First-principles data

When hcp Y (P63/mmc) is calculated with PET-MAD-S 1.6 (machine-learned potential), the volume is 34 Å³ per atom. Experiment gives it a volume of 33.01 Å³/atom (diffraction).
When K (Im3̄m, No. 229) is calculated with r2SCAN+rVV10, the volume is 74 Å³ per atom. When it is measured, the volume is 75.62 Å³/atom (diffraction).